Within DFT-LDA, WGeSi(0 0 1) (space group Cmcm) (4.6 Å thin film) is found to have a work function Φ of 4.85 eV.

Within GGA-PBE, Al3Ag(1 1 1) (space group Pm-3m) (7.0 Å thin film) is found to have a work function Φ of 4.13 eV.

FePt3 (space group Pmmm) was studied in DFT-LDA, where its theoretical band gap equals 0.00 eV.

CoAg (space group R-3m) was studied in GGA-PBE, where its density of states within about 0.2 eV of the Fermi energy equals 0.968 states/eV per atom, its average v_F equals 3.551 10⁵ m/s, its spin polarization near E_F equals -70.50 % and its max. atomic spin moment m_s equals 1.867 μB.

FeB-type HfSi(0 0 1) (10.5 Å thin film) was studied in SCAN (remark: doubtful: it includes the strain energy of another functional's geometry), where its surface energy γ equals 2.52 J/m^2.

Within PBE+D3(BJ), a 2D slab of MnBiSbTe4 (space group R3m) (2 ML) is found to have an electron affinity of 4.08 eV.

Within GGA-PBE, SrSiN2(0 1 0) (space group P21/c) (3.6 Å thin film) is found to have a theoretical lowest direct band-gap energy E_dir of 1.486 eV. In the lab, bulk SrSiN2 (P21/c) shows a band gap of 4.2 eV (powder, diffuse reflectance).

Within PET-MAD-S 1.6 (machine-learned potential), alpha-Ga(0 1 0) (15.3 Å thin film) is found to have a surface energy γ of 1.03 J/m^2. In the lab, Ga (Cmce) shows a mean surface energy of 0.77 J/m² (293 K).

Within GGA-PBEsol, diamond cubic Si (space group Fd-3m) is found to have an aggregate compressional wave velocity V_P of 8.704 km/s, a v_t (polycrystal) of 5.152 km/s and an elastic-constant Debye temperature T_D of 625.1 K. As measured, Si (Fd-3m) has a longitudinal speed of sound of 8433 m/s (diamond structure), a transverse speed of sound of 5.39 km/s (single crystal) and a Debye temperature of 645 K (compiled low-temperature limit).

Within RPBE, FeRu(1 1 0) (space group P4/mmm) (5.4 Å thin film) (remark: doubtful) is found to have a work function Φ of 4.70 eV.

Within GGA-PBE, the (001) surface of ScAlO3 perovskite (space group Pnma) (7.4 Å film) is found to have an ionization energy of 6.61 eV.

SnSi3C4 (space group Amm2) was studied in GGA-PBE, where its volume equals 11.9 A^3/atom.